DFT results

compound & space group & theory & remark & result & experiment \\
\hline
NaPdCrF6 & R3 & r²SCAN+U & - & largest site-resolved magnetic moment 2.41 μB; μ_0M_s 0.00 T; FM stabilisation energy against the most favourable competing order -8 meV per magnetic atom & - \\
TcMn$_{2}$RbN$_{4}$ & I-42m & r²SCAN+rVV10 & - & largest site-resolved magnetic moment 3.78 μB; μ_0M_s 0.00 T; absolute spin polarisation at the Fermi level 0.0 %; FM stabilisation energy against the most favourable competing order -140 meV per magnetic atom & - \\
CdI2-type vanadium(II) iodide & - & r²SCAN+U+rVV10 & - & largest site-resolved magnetic moment 2.69 μB; μ_0M_s 0.00 T; FM stabilisation energy against the most favourable competing order -1 meV per magnetic atom & - \\
uranium monosilicide & Pnma & r2SCAN & - & largest site-resolved magnetic moment 1.05 μB; μ_0M_s 0.00 T; absolute spin polarisation at the Fermi level 0.0 %; FM stabilisation energy against the most favourable competing order -21 meV per magnetic atom & - \\
HfU$_{2}$ & P6/mmm & r2SCAN & the magnetic order is undecided & largest site-resolved magnetic moment 0.93 μB; μ_0M_s 0.07 T; absolute spin polarisation at the Fermi level 9 %; FM stabilisation energy against the most favourable competing order -5.1 meV per magnetic atom & - \\
CrGeO$_{4}$ & I4$_{1}$md & r²SCAN+rVV10 & - & largest site-resolved magnetic moment 1.77 μB; μ_0M_s 0.42 T; absolute spin polarisation at the Fermi level 100 %; FM stabilisation energy against the most favourable competing order 30 meV per magnetic atom & - \\
MnCu3Ge2 & P-3m1 & r²SCAN+rVV10 & - & largest site-resolved magnetic moment 3.67 μB; μ_0M_s 0.00 T; absolute spin polarisation at the Fermi level 0.0 %; FM stabilisation energy against the most favourable competing order -44.4 meV per magnetic atom & - \\
Os$_{2}$NiBa$_{3}$O$_{9}$ & P-3m1 & r²SCAN+U & - & largest site-resolved magnetic moment 1.75 μB; μ_0M_s 0.00 T; FM stabilisation energy against the most favourable competing order -293 meV per magnetic atom & - \\
Ni$_{2}$TcRe$_{2}$ & Cmcm & r²SCAN+rVV10 & the magnetic order is undecided & largest site-resolved magnetic moment 0.22 μB; μ_0M_s 0.10 T; absolute spin polarisation at the Fermi level 13 %; FM stabilisation energy against the most favourable competing order 2.7 meV per magnetic atom & - \\
Pt$_{2}$CoO$_{6}$ & P-31m & r2SCAN & - & largest site-resolved magnetic moment 0.70 μB; μ_0M_s 0.00 T; FM stabilisation energy against the most favourable competing order -9.3 meV per magnetic atom & - \\
CrNaF$_{3}$ & C2/c & r²SCAN+U & the magnetic order is undecided & largest site-resolved magnetic moment 3.11 μB; μ_0M_s 0.71 T; FM stabilisation energy against the most favourable competing order 0.0 meV per magnetic atom & - \\
RhAgO$_{3}$ & R-3c & r2SCAN & - & largest site-resolved magnetic moment 0.64 μB; μ_0M_s 0.42 T; absolute spin polarisation at the Fermi level 93 %; FM stabilisation energy against the most favourable competing order 39.2 meV per magnetic atom & - \\
RuAg$_{2}$AsO$_{6}$ & P1 & r2SCAN & - & largest site-resolved magnetic moment 1.40 μB; μ_0M_s 0.00 T; FM stabilisation energy against the most favourable competing order -49 meV per magnetic atom & - \\
GdCuAs2 & I4/mmm & r2SCAN & - & largest site-resolved magnetic moment 7.04 μB; μ_0M_s 0.00 T; absolute spin polarisation at the Fermi level 0.0 %; FM stabilisation energy against the most favourable competing order -5 meV per magnetic atom & - \\
IrEuGe & Pnma & r2SCAN & - & largest site-resolved magnetic moment 6.68 μB; μ_0M_s 0.00 T; absolute spin polarisation at the Fermi level 0.0 %; FM stabilisation energy against the most favourable competing order -3 meV per magnetic atom & - \\
EuCs$_{3}$Br$_{3}$Cl$_{2}$ & Pc & PBE & - & largest site-resolved magnetic moment 6.83 μB; μ_0M_s 0.17 T; FM stabilisation energy against the most favourable competing order 0.0 meV per magnetic atom & - \\
Pt$_{2}$PaGd & P2$_{1}$/m & r2SCAN & - & largest site-resolved magnetic moment 7.08 μB; μ_0M_s 0.00 T; absolute spin polarisation at the Fermi level 0.0 %; FM stabilisation energy against the most favourable competing order -6 meV per magnetic atom & - \\
Fe$_{3}$Cd$_{2}$Li$_{3}$S$_{8}$ & Cc & r²SCAN+rVV10 & - & largest site-resolved magnetic moment 3.56 μB; μ_0M_s 0.17 T; FM stabilisation energy against the most favourable competing order -256 meV per magnetic atom & - \\
Co$_{5}$Sc & F-43m & r2SCAN & - & largest site-resolved magnetic moment 1.96 μB; μ_0M_s 1.22 T; absolute spin polarisation at the Fermi level 74 %; FM stabilisation energy against the most favourable competing order 141.3 meV per magnetic atom & - \\
In$_{2}$Mn$_{3}$O$_{8}$ & C2 & PBE & - & largest site-resolved magnetic moment 3.12 μB; μ_0M_s 0.23 T; FM stabilisation energy against the most favourable competing order -65 meV per magnetic atom & - \\
EuBa$_{2}$SbO$_{6}$ & R-3 & r2SCAN & the magnetic order is undecided & largest site-resolved magnetic moment 5.91 μB; μ_0M_s 0.45 T; FM stabilisation energy against the most favourable competing order 0.0 meV per magnetic atom & - \\
filled skutterudite Co$_{4}$YbP$_{12}$ & - & r2SCAN & the magnetic order is undecided & largest site-resolved magnetic moment 0.18 μB; μ_0M_s 0.05 T; absolute spin polarisation at the Fermi level 18 %; FM stabilisation energy against the most favourable competing order 2 meV per magnetic atom & - \\
CdI2-type manganese(IV) oxide & - & r2SCAN & - & largest site-resolved magnetic moment 2.58 μB; μ_0M_s 1.06 T; FM stabilisation energy against the most favourable competing order 0.0 meV per magnetic atom & MnO2 (P42/mnm): ordered moment = 2.34 μB (for Mn) \\
BiMn$_{2}$Sb & P-3m1 & r2SCAN & - & largest site-resolved magnetic moment 4.05 μB; μ_0M_s 0.97 T; absolute spin polarisation at the Fermi level 12 %; FM stabilisation energy against the most favourable competing order 71 meV per magnetic atom & - \\
NiMgO$_{2}$ & C2/m & r2SCAN & - & largest site-resolved magnetic moment 1.64 μB; μ_0M_s 0.38 T; FM stabilisation energy against the most favourable competing order -78 meV per magnetic atom & - \\
NiZnRbF$_{6}$ & Imma & r²SCAN+U & - & largest site-resolved magnetic moment 0.95 μB; μ_0M_s 0.00 T; FM stabilisation energy against the most favourable competing order -33.5 meV per magnetic atom & - \\
PtNi$_{4}$Mn$_{4}$Mg & R-3m & r2SCAN & - & largest site-resolved magnetic moment 3.81 μB; μ_0M_s 1.71 T; absolute spin polarisation at the Fermi level 21 %; FM stabilisation energy against the most favourable competing order 42 meV per magnetic atom & - \\
spinel zinc thiochromite & Fd-3m & r2SCAN & - & largest site-resolved magnetic moment 2.77 μB; μ_0M_s 0.56 T; FM stabilisation energy against the most favourable competing order 1 meV per magnetic atom & saturation moment per atom = 0.8571 μB (single crystal, in a saturating field, 1.5 K, pulsed-field magnetisation) \\
TiMn$_{2}$Mg$_{4}$O$_{8}$ & I4/mmm & HSE06 & - & largest site-resolved magnetic moment 4.17 μB; μ_0M_s 0.00 T; FM stabilisation energy against the most favourable competing order -69 meV per magnetic atom & - \\
LiCuFe2Te2Se2 & P2221 & PBEsol & - & largest site-resolved magnetic moment 2.88 μB; μ_0M_s 0.00 T; absolute spin polarisation at the Fermi level 0.0 %; FM stabilisation energy against the most favourable competing order -345 meV per magnetic atom & - \\
Th$_{3}$Gd$_{4}$O$_{12}$ & P-1 & r2SCAN & - & largest site-resolved magnetic moment 6.86 μB; μ_0M_s 0.00 T; FM stabilisation energy against the most favourable competing order -2 meV per magnetic atom & - \\
Co$_{2}$GdB$_{2}$ & I4/mmm & PBE & - & largest site-resolved magnetic moment 6.94 μB; μ_0M_s 0.00 T; absolute spin polarisation at the Fermi level 0.0 %; FM stabilisation energy against the most favourable competing order -1 meV per magnetic atom & saturation moment per atom = 1.4 μB (single crystal) \\